Simulation summary

| compound | space group | system | theory | remark | result | measured |
|---|---|---|---|---|---|---|
| cubic Ti3AlN4 | Pm-3m | - | PBE | - | energy of formation -1.50 eV/atom | - |
| hexagonal NiMoP2 | P6_3/mmc | - | PBE | without LO-TO splitting | top optical phonon 382 cm-1 | - |
| trigonal NbWC | P3m1 | +1% uniaxial strain along [11-20], other dimensions held | PBEsol | - | density of states within about 0.2 eV of the Fermi level 0.357 states/eV per atom; mean Fermi velocity 6.302 10⁵ m/s; energy relative to the unstrained cell 1.976 meV/atom; uniaxial stress, positive in tension 5.018 GPa | - |
| cubic PbZrO3 | Pm-3m | started as Pmmm | r2SCAN+rVV10 | - | energy relative to the I4/m structure -23.45 meV/atom | - |
| rocksalt sodium hydride | - | +1% biaxial strain in the (001) plane | PBE | - | static permittivity 10.7 | - |
| trigonal ZrWMo4N6 | P3m1 | at 4 GPa | PBEsol | - | lattice constant a 2.852 Å; lattice constant c 17.11 Å; density 10.24 g/cm³; mean distance to the nearest neighbour 2.156 Å; shortest distance from Mo to its first shell of neighbours 2.131 Å; longest distance from Mo to its first shell of neighbours 2.192 Å | - |
| monoclinic SnGeSi10 | Cm | - | r2SCAN | - | calculated smallest direct gap 0.661 eV | - |
| CoPd | Pm | +4.5% shear strain between [001] and [010] | PBE | - | net moment 1.07 μB/atom | unstrained CoPd (Fm-3m): saturation moment per atom 1.16 μB (extrapolated to 0 K and infinite field, magnetic induction) |
| hexagonal tungsten disulfide | P6_3/mmc | +2.4% biaxial strain in the (0001) plane, other dimensions held | PBE+D3(BJ) | without LO-TO splitting | top optical phonon 426 cm-1 | WS2 (P63/mmc): highest zone-centre phonon 438 cm⁻¹ (at 300 K, by infrared reflectance, on a pressed pellet) |
| tetragonal Ba4Hf2ZrTiO12 | I4mm | -1% uniaxial strain along [100] | PBE | doubtful | hole mass (harmonic mean over directions) 1.250 m_e | - |
| rhombohedral CoMo3 | R-3m | - | PET-OMat-S (machine-learned potential) | not the ground state | volume 14.7 Å³/atom | - |
| HfSi3C4 | P3m1 | - | PBEsol | - | hole mass (harmonic mean over directions) 2.259 m_e | - |
| monoclinic CaNiCl5 | C2/c | - | PET-OMat-S (machine-learned potential) | without LO-TO splitting | top optical phonon 340 cm-1 | - |
| cubic WNi2Al | Fm-3m | at 16 GPa | PBE | - | density of states within about 0.2 eV of the Fermi level 0.620 states/eV per atom | - |
| cubic TaNb | Pm-3m | on the lattice of TaW | MACE-MPA-0 (machine-learned potential) | - | longitudinal speed of sound in a polycrystal 4.879 km/s; transverse speed of sound in a polycrystal 1.604 km/s; elastic Debye temperature 211.0 K | unstrained Nb0.5Ta0.5 (alloy, Im-3m): Debye temperature 261 K |
| InAgO | P4222 | - | r2SCAN | - | energy of formation -0.34 eV/atom | - |